## cubic perovskite CaRuO$_{3}$
PBE results
remark: doubtful
net magnetization: 0.37 μ_B/atom

## orthorhombic Ti$_{3}$Mn$_{3}$InAs [No. 38]
PBEsol results
remark: doubtful
net magnetization: 0.58 μ_B/atom

## hexagonal MnPtGa
LDA results
net magnetization: 1.14 μ_B/atom
observed: net moment = 1.1 μB/atom (saturated by a field of about 0.5 T along c, from 2 to 50 K, by magnetometry, on a single crystal)

## L12 Ni$_{3}$Fe [No. 221], +1% uniaxial strain along [001], other dimensions held
LDA results
net magnetization: 1.14 μ_B/atom
observed: unstrained Ni3Fe (Pm-3m): saturation moment per atom = 1.183 μB (magnetic induction)

## tetragonal CuZnO$_{2}$ [No. 115]
PBEsol results
net magnetization: 0.20 μ_B/atom

## rhombohedral FeMnSSe [No. 160], on the lattice of MgMnSSe
PBE results
net magnetization: 2.00 μ_B/atom

## tetragonal FeGa$_{2}$Te$_{4}$ [No. 111], at 3 GPa
PBE results
net magnetization: 0.00 μ_B/atom

## tetragonal MnFeSe$_{2}$ [No. 115], -1.2% biaxial strain in the (001) plane
rev-vdW-DF2 results
net magnetization: 0.79 μ_B/atom